Simulation summary

* AlB2-type ZrB2 (P6/mmm), at 10 GPa: DFT-LDA density of states within about 0.2 eV of the Fermi level 0.098 states/eV per atom, shear modulus (Hill average) 273.1 GPa, Young's modulus (Hill average) 628.3 GPa, elastic constant C11 668.5 GPa, elastic constant C12 78.16 GPa, elastic constant C13 168.5 GPa [experiment: ZrB2 (P6/mmm) at ambient pressure: shear modulus 231.7 GPa (single crystal, 300 K, rectangular parallelepiped resonance), Young's modulus 525 GPa (298 K, polycrystal average from single-crystal elastic constants), C11 567.8 GPa (single crystal, 300 K), C12 56.9 GPa (single crystal, 300 K), C13 120.5 GPa (single crystal, 300 K)]
* Na$_{4}$I$_{3}$F (Pm$\bar{3}$m): WC (remark: doubtful: it includes the strain energy of another functional's geometry) energy of mixing from NaI and NaF in the Fm-3m structure 189.4 meV/atom
* cubic Al$_{3}$Zr: LAK (remark: doubtful: it includes the strain energy of another functional's geometry) energy of mixing from Zr and Al in the Fm-3m structure -528.6 meV/atom
* diamond cubic Si (Fd-3m): GGA-PBEsol bulk modulus 94 GPa [experiment: bulk modulus 99 GPa (experimental reference value)]
* B3 AgBr: GGA-PBEsol Poisson's ratio (Hill average) 0.448 [experiment: AgBr (NaCl type, Fm-3m): Poisson's ratio 0.397 (polycrystal, Voigt average from single-crystal elastic constants)]
* B$_{2}$NAs (P$\bar{4}$m2): GGA-PBEsol bulk modulus 206 GPa
* InGaN$_{2}$ (R$\bar{3}$m): vdW-DF2 formation energy 0.2 eV/atom
* CaSi2Ge2 (P-3m1): MACE-MPA-0 (machine-learned potential) bulk modulus 56 GPa
* SnGeSSe (R3m), +3% biaxial strain in the (0001) plane: optB88-vdW volume 25 Å³/atom
* HfZr2TiN4 (P4/mmm): GGA-PBEsol lattice constant a 4.471 Å, lattice constant c 4.471 Å, density 8.636 g/cm³, mean distance to the nearest neighbour 2.236 Å
* beta-MoB$_{2}$ (R$\bar{3}$m), +1% biaxial strain in the (0001) plane: r²SCAN resistivity times mean free path, ρλ (along c) 7.035 10⁻¹⁶ Ω m², energy relative to the unstrained cell 3.598 meV/atom, mean in-plane stress, positive in tension 6.049 GPa
* rock-salt SrTe, at 1 GPa: HSE06@PBE theoretical smallest direct gap 3.179 eV [experiment: SrTe (Fm-3m) at ambient pressure: smallest direct gap 3.6 eV (optical spectroscopy)]
* TiAl3-type Ga$_{3}$Ta, +2.4% biaxial strain in the (001) plane, other dimensions held: r²SCAN resistivity times mean free path, ρλ (along c) 38.66 10⁻¹⁶ Ω m², energy relative to the unstrained cell 19.37 meV/atom, mean in-plane stress, positive in tension 7.772 GPa
* IrO2 (P42/mnm): DFT-LDA (remark: without LO-TO splitting) highest zone-center phonon 796 cm-1 [experiment: highest zone-centre phonon 752 cm⁻¹ (rutile, Raman scattering)]
* ZnBeS$_{2}$ (P3m1): WC hole mass (harmonic mean over directions) 0.544 m_e
* PdIn (Pm-3m): GGA-PBEsol density of states within about 0.2 eV of the Fermi level 0.344 states/eV per atom, mean Fermi velocity 10.61 10⁵ m/s, shear modulus (Hill average) 33.44 GPa, Young's modulus (Hill average) 92.72 GPa, elastic constant C11 156.1 GPa, elastic constant C12 125.7 GPa